Computed values

Vashishta (force field) run on orthorhombic tridymite (silicon(IV) oxide) (#20), biaxial ε∥ = -2.4%, (100) plane finished: average volume per atom = 14 Å³/atom; vs measured: unstrained SiO2 (C2221): volume 15.08 Å³/atom (diffraction)